IrMn in Pm-3m by DFT (PBEsol) -> density 15.17 g/cm³, average nearest-neighbour interatomic distance 2.600 Å, a 3.002 Å, average Mn-site bond length (8 nearest neighbors) 2.600 Å
ordered CaTi0.5Zr0.5O3 in No. 123 by DFT (PBE) -> CBM effective mass 0.62 m0
NiCo2Se4 in No. 227 by DFT (PBEsol) -> near-Fermi-level density of states (DOS, window half-width ≈ 0.4 eV) 0.501 states/eV per atom
Al3NPSb in No. 8, +1.5% uniaxial deformation along [100], cell otherwise fixed by DFT (r2SCAN) -> near-Fermi-level density of states (DOS, window half-width ≈ 0.2 eV) 0.137 states/eV per atom, strain energy 2.526 meV/atom, uniaxial stress (tension positive) 2.884 GPa
rock-salt HfN in Fm-3m by DFT-LDA (remark: without LO-TO splitting) -> highest phonon wavenumber at q = 0 (without LO–TO splitting) 524 cm-1
H2CdO2 in P-3m1 by DFT-LDA -> mean high-frequency relative permittivity 3.707, long-wavelength index of refraction (isotropic average) 1.925, birefringence n∥ − n⊥ relative to the optic axis -0.227, min. optical phonon freq. at Γ (imag. as negative) 252.8 cm-1; vs experimental value: refractive index 1.7 (at 589 nm, least principal value)
AuAg3In in No. 160, (0001)-plane biaxial strain: +1.5% by DFT (r2SCAN) -> ε⊥ (normal to the (0001) plane) -1.634 %
wurtzite AlSb in P63mc by HSE06@PBE -> computed band gap 1.6 eV; vs experimental value: AlSb (sphalerite, F-43m): band gap 1.58 eV (300 K, indirect)
SrSc2ZrO6 in No. 123 by PBE0 -> computed direct gap Eg,dir 3.464 eV
α-NaVO2, +3% (001) biaxial strain, out-of-plane dimension fixed by PBE+U (remark: not the ground state) -> largest on-site spin moment 1.747 μB; vs experimental value: unstrained NaVO2 (C2/m): ordered moment 0.98 μB (powder, for V)
ScVPSb in No. 186, at 10 gigapascals by SCAN -> computed band gap 0.0 eV
ordered In0.25Ga0.25Al0.5P in No. 8, (001)-plane biaxial strain: -3% by GFN1-xTB (tight binding) -> strain energy 15.46 meV/atom, half-trace of the in-plane stress tensor (compression negative) -3.736 GPa